At the LDA level, HgPbSTe (R3m) shows a formation energy of -0.13 eV/atom. At the r2SCAN+rVV10 level, Pb2Ga2Te5 (P-3m1) shows a formation energy of -0.27 eV/atom. At the rev-vdW-DF2 level, AlB3As4 (Imm2) shows a formation energy of 0.21 eV/atom. According to GGA-PBE, TaRu2Al (P4/mmm) has a formation energy of -0.66 eV/atom. At the MACE-MPA-0 (machine-learned potential) level, a sheet of MgSnO2 shows a formation energy of -1.85 eV/atom. According to PET-OMat-S (machine-learned potential), Ca4SbNbS8 (C2/m) has a formation energy of -1.26 eV/atom. According to LDA, MoSiC2 (P6_3mc) (remark: doubtful: it includes the strain energy of another functional's geometry) has a formation energy of 0.30 eV/atom. At the GGA-PBE level, MgNb2 (P6_3/mmc) (remark: doubtful: it includes the strain energy of another functional's geometry) shows a formation energy of 0.34 eV/atom. According to RPBE, In3AlP4 (P3m1) has a formation energy of -0.32 eV/atom. According to LDA, HfTiO4 (I-4m2) has a formation energy of -3.68 eV/atom. In experiments on HfTiO4 (orthorhombic alpha-PbO2 type, disordered, Pbcn), the formation enthalpy is -2034 kJ/mol (powder, 298 K, oxide-melt solution calorimetry with tabulated oxide enthalpies). At the rev-vdW-DF2 level, GeSnSe2 (Pma2) shows a formation energy of -0.34 eV/atom. According to GGA-PBE, LaScO3 (P3m1) has a formation energy of -3.31 eV/atom.